Simulation summary

La3Ru2Al3 (C2/m)
functional: hybrid DFT (HSE06)
calculated band gap: 0.00 eV

CaCdNb4O12 (C2/m)
functional: DFT (r2SCAN)
calculated band gap: 3.72 eV

K2HgSiTe4 (P4_2/mcm), P-42m atomic arrangement with 0% mixed pairs
functional: hybrid DFT (HSE06)
calculated band gap: 0.63 eV

C6NH6Br3 (P2_1/m), biaxially strained by -3% in the (001) plane, cell otherwise fixed
functional: SCAN
calculated band gap: 3.71 eV

ZrS2 (Fd-3m)
functional: r²SCANh
calculated band gap: 1.30 eV
measured: ZrS2 (C6, P-3m1): band gap 1.68 eV (indirect)

Cd3ZnS2Te2 (R3m), +1% biaxial strain in the (0001) plane
functional: DFT (PBEsol)
remark: doubtful: the gap is so narrow that the bands may be crossed or inverted
calculated band gap: 0.10 eV

MgHCl (P63/mmc), +0.75% biaxial strain in the (11-20) plane
functional: DFT (r2SCAN)
calculated band gap: 3.68 eV

Li2SiF6 (P321)
functional: GW (G0W0@r²SCAN)
calculated band gap: 13.47 eV

La2CuAu3Pb4 (P-4m2)
functional: WC
calculated band gap: 0.00 eV

FePtSe4 (P2_1/c), keeping the FeNiSe4 lattice
functional: TASK
calculated band gap: 0.00 eV

MgAl2P2 (P6_3/mmc), keeping the MgIn2P2 lattice
functional: AM05
calculated band gap: 0.00 eV

In5BSb6 (C222)
functional: DFT (r2SCAN)
calculated band gap: 0.00 eV

ScSbS (P4/nmm), +4.5% uniaxial strain along [001], other dimensions held
functional: AM05
calculated band gap: 0.00 eV

Zr5Te4 (I4/m), +3% uniaxial strain along [100]
functional: DFT (PBEsol)
calculated band gap: 0.00 eV

Ba2CdS3 (Pnma), sheared by +1.8% between the [100] and [001] axes
functional: HSE06@PBE
calculated band gap: 3.07 eV

Rb3NbSe3Te (R3m)
functional: DFT (PBEsol)
calculated band gap: 1.72 eV

C18H16N2O4 (P-1), ε_biax = -2% in the (100) plane
functional: PBEsol0
calculated band gap: 4.21 eV

TiMo2TaS8 (P-6m2), ε_[1-100] = -0.8%, uniaxial
functional: GFN1-xTB (tight binding)
remark: doubtful: it relaxed to a cell whose proportions differ from the given one's by over 8%
calculated band gap: 0.00 eV

CO2 (P42/mnm), at 1 GPa
functional: sX-LDA
calculated band gap: 7.94 eV

SeO3 (Cmcm)
functional: DD-PBE0
calculated band gap: 7.11 eV

AgCuInGaSe4 (I-4), ε_biax = +3% in the (100) plane
functional: hybrid DFT (HSE06)
calculated band gap: 0.97 eV

Sr2Ni3O5 (Immm)
functional: DFT (r2SCAN)
calculated band gap: 0.00 eV

hexagonal beta-CuCNS
functional: rev-vdW-DF2
calculated band gap: 2.03 eV
measured: band gap 3.6 eV

MgLi2SiS4 (I-42m)
functional: r²SCAN-L
calculated band gap: 3.52 eV